Calculated properties

Calculations on a neutral Ba interstitial in Ba2ZrSnO6 (P4/mmm) (30-atom cell, from the pure elements) with r²SCAN (remark: doubtful) yield an energy of formation of 11.10 eV.
Calculations on ZnHgSSe (P3m1) with HSE06@PBE yield a calculated band gap Eg of 1.19 eV.
With revTPSS, we obtain for O-site P (PO) (4-fold site) in TiHfSr2O6 (I4/m) (1 in 24) a net spin magnetization integrated over the cell of 1 μ_B and a largest atomic spin magnetic moment of 0.318 μ_B.
Calculations on Pb substituting for Sb (site 1 of 3) in a sheet of BiSb3Se2Te4 (1 in 6) with PBE (remark: doubtful: it includes the strain energy of another functional's geometry) yield a substitution energy E_sub of 0.15 eV.
With PBEsol, we obtain for a neutral O-site vacancy (VO) (next to 2 Zr) in ordered Hf0.5Zr0.5O2 (P-4m2) (under -1% of biaxial strain in the (001) plane, 24-atom cell, from the pure elements) an energy of formation of 6.01 eV.
Calculations on the (11-20) surface plane of CrAgTe2 (R3m) (6.2 Å film) with PBE yield a net spin moment of 0.75 μ_B/atom.
Calculations on a neutral Sb self-interstitial (Sb_{i}) in B3P2Sb (P3m1) (24-atom cell, from the pure elements) with LDA (remark: doubtful: it includes the strain energy of another functional's geometry) yield an energy of formation of 6.25 eV.
With LDA, we obtain for a nanosheet of Sn2GeS2Se4 (remark: doubtful) an EA of 5.62 eV.
With MACE-MPA-0 (machine-learned potential), we obtain for the (10-10) surface plane of AlN (8.1 Å film) a surface energy of 2.00 J/m².
Calculations on MoSnSeS3 (Pm) with PBE+D3(BJ) yield an average distance d_avg from Se to the 3 nearest atoms of 2.656 Å and an average distance d_avg from S to the 3 nearest atoms of 2.495 Å.
Calculations on the (010) surface of HfVO4 (Cmmm) (6.6 Å film) with PET-OMat-S (machine-learned potential) yield a surface energy of 0.67 J/m².
With r²SCAN, we obtain for BiCdS2Br (C2/m) a cell volume per atom of 25.4 Å³/atom. Experiment gives it a volume of 24.94 Å³/atom (293 K, diffraction).
Calculations on the (111) surface plane of Cu3Au-type Pt3V (11.3 Å film) with r²SCAN yield a calculated band gap Eg of 0.00 eV.
Calculations on F substituting for O in rutile HfO2 (P42/mnm) (6.25% F) with r²SCAN yield a calculated largest Eg near the Fermi energy of 4.569 eV and a calculated HOMO-LUMO energy gap ΔEHL of 0.000 eV. Experimentally, undoped HfO2 (phase not stated) has a band gap of 5.8 eV (approximate value).
Calculations on a nanosheet of ReMoSe4 (Cm) (2 layers) with PBE+D3(BJ) yield a cleavage energy of 0.61 J/m².
With PBE, we obtain for a (11-20) film of SrSi2 (about 10 Å thick, with La for the outermost Sr) a workfunction of 3.81 eV.